N12 gives YZnAl (Imm2) a DOS within ~0.2 eV of E_F of 0.654 states/eV per atom.
DFT-r2SCAN gives Zr2Ti2Ge3 (C2/m) an atomic volume of 20.4 Å^3/atom.
DFT-r2SCAN gives Sr2HfSnO6 (Fm-3m) (at 10 GPa) a unit cell dimension a of 8.031 Å, a crystal density of 7.289 g/cm^3, an average nearest-neighbor distance ⟨d_NN⟩ of 2.171 Å and a Sn-site bond length averaged over the 6 nearest neighbours of 2.003 Å.
DFT-r2SCAN predicts that 33R-SiC (R3m) (at 12 GPa) has a unit cell dimension a of 3.029 Å, a c-axis lattice parameter of 81.73 Å, a crystal density of 3.384 g/cm^3, an average nearest-neighbor distance ⟨d_NN⟩ of 1.855 Å, a shortest C–X distance (X in the first shell) of 1.853 Å and a maximum first-shell bond length around carbon of 1.863 Å. As measured, SiC (33R, R3m) at ambient pressure has a = 3.08, c = 83.1 Å. As measured, SiC (moissanite (hexagonal), P63mc) at ambient pressure has a density of 3.2 g/cm³.
TM predicts that Ba3SrZn3F14 (P31m) has a calculated min. direct gap of 4.926 eV.
PET-OMAD-S (machine-learned potential) gives BaAlGeH (P3m1) an atomic volume of 20.8 Å^3/atom. In experiments on BaAlGeH (P3m1), the volume is 21.32 Å³/atom (300 K, diffraction).
DFT-r2SCAN predicts that MgIn2SiN4 (I-42m) (+2.4% biaxial strain in the (001) plane) has a m_h* (harmonic average over directions) of 0.868 m0, a strain energy per atom of 7.137 meV atom⁻¹ and a ⟨σ_∥⟩ (tension positive) of 3.682 GPa.
r2SCAN+rVV10 predicts that Mg3Ni3P4 (P-43m) (remark: doubtful: it includes the strain energy of another functional's geometry) has a heat of formation of -0.46 eV/atom.
vdW-DF-cx predicts that NbSnS2Se2 (P-3m1) (remark: doubtful: it includes the strain energy of another functional's geometry) has a heat of formation of -0.69 eV/atom.
sX-LDA predicts that ordered Ba0.5Sr0.5Se0.75Te0.25 (Pmmm) (+2% biaxial strain in the (001) plane, other dimensions held) has a calculated bandgap energy of 2.31 eV.
MS2 gives ordered Cd0.25Hg0.75S0.5Te0.5 (R3m) (remark: doubtful: it includes the strain energy of another functional's geometry) a heat of formation of -0.16 eV/atom.
DFT-HSE06 gives KBaP (F-43m) an incompressibility of 26 GPa.